Calculated properties

| Formula | Symmetry | Theory | Remark | Result | lab value |
|---|---|---|---|---|---|
| AuCu3-type MgPd3 | - | RPBE | not checked against measurements | dimensionless electron–phonon coupling λ_el-ph 0.266; transport electron-phonon coupling constant λ_tr 0.291; logarithmic mean phonon energy, ω_log 11.0 meV | - |
| NiB | Cmcm | RPBE | not checked against measurements | dimensionless electron–phonon coupling λ_el-ph 0.221; transport e-ph coupling strength in the a direction, λ_tr,a 0.233; transport e-ph coupling strength in the b direction, λ_tr,b 0.264; λ_tr,c 0.281; logarithmic mean phonon energy, ω_log 30.8 meV | - |
| Hf2PbC MAX phase | - | r2SCAN + SOC | not checked against measurements | dimensionless electron–phonon coupling λ_el-ph 0.420; transport e-ph coupling strength in the a direction, λ_tr,a 0.449; λ_tr,c 0.457; logarithmic mean phonon energy, ω_log 15.2 meV | - |
| L12 ZrRh3 | - | RPBE | not checked against measurements | dimensionless electron–phonon coupling λ_el-ph 0.413; transport electron-phonon coupling constant λ_tr 0.410; logarithmic mean phonon energy, ω_log 17.4 meV | - |
| tetragonal Pt2Si | - | RPBE | not checked against measurements | dimensionless electron–phonon coupling λ_el-ph 0.261; transport e-ph coupling strength in the a direction, λ_tr,a 0.172; λ_tr,c 0.356; logarithmic mean phonon energy, ω_log 11.4 meV | - |
| CaPd2P2 | No. 139 | r2SCAN + SOC | not checked against measurements | dimensionless electron–phonon coupling λ_el-ph 0.478; transport e-ph coupling strength in the a direction, λ_tr,a 0.608; λ_tr,c 0.409; logarithmic mean phonon energy, ω_log 14.6 meV | electron–phonon coupling constant = 0.46 (single crystal, by McMillan's formula) |
| khatyrkite (CuAl2) | - | PBEsol | not checked against measurements | dimensionless electron–phonon coupling λ_el-ph 0.378; transport e-ph coupling strength in the a direction, λ_tr,a 0.345; λ_tr,c 0.379; logarithmic mean phonon energy, ω_log 21.3 meV | - |
| CsCl-type ScPd | - | RPBE | not checked against measurements; the phonons aren't converged | dimensionless electron–phonon coupling λ_el-ph 0.305; transport electron-phonon coupling constant λ_tr 0.383; logarithmic mean phonon energy, ω_log 11.1 meV | - |
| L12 TiRh3 | - | r2SCAN + SOC | not checked against measurements | dimensionless electron–phonon coupling λ_el-ph 0.424; transport electron-phonon coupling constant λ_tr 0.435; logarithmic mean phonon energy, ω_log 20.5 meV | - |
| tetragonal WSi2 | No. 139 | r2SCAN + SOC | not checked against measurements | dimensionless electron–phonon coupling λ_el-ph 0.0841; transport e-ph coupling strength in the a direction, λ_tr,a 0.0842; λ_tr,c 0.0687; logarithmic mean phonon energy, ω_log 26.1 meV | - |
| MgPd5P | No. 123 | r2SCAN + SOC | not checked against measurements | dimensionless electron–phonon coupling λ_el-ph 0.174; transport e-ph coupling strength in the a direction, λ_tr,a 0.178; λ_tr,c 0.172; logarithmic mean phonon energy, ω_log 16.4 meV | - |
| Al4Ca | No. 139 | PBEsol | not checked against measurements | dimensionless electron–phonon coupling λ_el-ph 0.430; transport e-ph coupling strength in the a direction, λ_tr,a 0.476; λ_tr,c 0.398; logarithmic mean phonon energy, ω_log 14.3 meV | - |
| Ru2Si | No. 62 | PBEsol | not checked against measurements | dimensionless electron–phonon coupling λ_el-ph 0.403; transport e-ph coupling strength in the a direction, λ_tr,a 0.395; transport e-ph coupling strength in the b direction, λ_tr,b 0.409; λ_tr,c 0.409; logarithmic mean phonon energy, ω_log 19.8 meV | - |
| face-centered cubic Rh | - | RPBE | not checked against measurements | dimensionless electron–phonon coupling λ_el-ph 0.400; transport electron-phonon coupling constant λ_tr 0.425; logarithmic mean phonon energy, ω_log 20.0 meV | electron–phonon coupling constant = 0.27 (empirical, from tunnelling, Tc and specific heat) |
| NiAs-type PtBi | P63/mmc | RPBE | not checked against measurements | dimensionless electron–phonon coupling λ_el-ph 0.515; transport e-ph coupling strength in the a direction, λ_tr,a 0.490; λ_tr,c 0.540; logarithmic mean phonon energy, ω_log 7.40 meV | electron–phonon coupling constant = 0.5264 (single crystal, by McMillan's formula, McMillan relation from measured Tc and calorimetric Debye temperature) |
| MoIr3 | No. 194 | RPBE | not checked against measurements | dimensionless electron–phonon coupling λ_el-ph 0.395; transport e-ph coupling strength in the a direction, λ_tr,a 0.398; λ_tr,c 0.411; logarithmic mean phonon energy, ω_log 17.9 meV | - |